Calculated properties

vdW-DF3-opt2 gives BaBiO2I (Cmcm) a mean atomic volume of 24.9 Å³ per atom. As measured, it has a volume of 24.69 Å³/atom (diffraction).

r2SCAN predicts that EuSiF6 (R-3m) has a mean atomic volume of 11.7 Å³ per atom.

r2SCAN+rVV10 gives AuPbSn (P63mc) a mean atomic volume of 29.9 Å³ per atom.

r2SCAN gives antiferroelectric orthorhombic PbHfO3 a mean atomic volume of 14.1 Å³ per atom. Measurements on it find a volume of 13.97 Å³/atom (diffraction).

r2SCAN predicts that CaLaSi (P63/mmc) has a mean atomic volume of 26.9 Å³ per atom.

r2SCAN predicts that PrAlGe (I41md) has a mean atomic volume of 22.6 Å³ per atom. As measured, it has a volume of 22.07 Å³/atom (diffraction).

r2SCAN gives NdEuNi3As4 (P4mm) a mean atomic volume of 17.9 Å³ per atom.

r2SCAN predicts that SnO(SO4) (C2/c) has a mean atomic volume of 13.2 Å³ per atom.

r2SCAN predicts that Re2C (P63/mmc) has a mean atomic volume of 11.5 Å³ per atom.

r2SCAN predicts that Ba2SrPd2 (R-3) has a mean atomic volume of 34.3 Å³ per atom.

r2SCAN gives Ba2Pd2Sn (C2/c) a mean atomic volume of 28.1 Å³ per atom.

r2SCAN+rVV10 predicts that ThPd (Pnma) has a mean atomic volume of 24.1 Å³ per atom. When it is measured, the volume is 24.25 Å³/atom (diffraction).

r2SCAN predicts that ThNiCuGe2 (I-4m2) has a mean atomic volume of 17.1 Å³ per atom.

r2SCAN+rVV10 predicts that ordered CuI0.5Cl0.5 (I-42d) has a mean atomic volume of 22.6 Å³ per atom.

r2SCAN gives NaCu2Si (P63/mmc) a mean atomic volume of 18.5 Å³ per atom.

r2SCAN+rVV10 predicts that BaMg2Bi2 (P-3m1) has a mean atomic volume of 33.8 Å³ per atom. When it is measured, the volume is 33.63 Å³/atom (diffraction).

r2SCAN predicts that δ-YH2 (Fm-3m) (nonmagnetic calculation) has a mean atomic volume of 11.7 Å³ per atom. Measurements on YH2 (Fm-3m) find a volume of 11.71 Å³/atom (diffraction).

r2SCAN predicts that Si2(CN2)N2 (Aea2) has a mean atomic volume of 13.2 Å³ per atom.

r2SCAN gives Li3Mg2TaO6 (C2/m) a mean atomic volume of 9.4 Å³ per atom.

r2SCAN gives PbCe2N2 (I4/mmm) a mean atomic volume of 22.3 Å³ per atom.

r2SCAN+rVV10 predicts that ErLuCl6 (C2/c) has a mean atomic volume of 29.2 Å³ per atom.

r2SCAN predicts that SrSnF6 (R-3) has a mean atomic volume of 13.2 Å³ per atom.

r2SCAN+rVV10 predicts that BaSi2O5 (Pmn21) has a mean atomic volume of 14.9 Å³ per atom. In experiments on BaSi2O5 (Pnma), the volume is 15.05 Å³/atom (diffraction).

r2SCAN predicts that Sr13Ti12GeO39 (R-3) has a mean atomic volume of 11.8 Å³ per atom.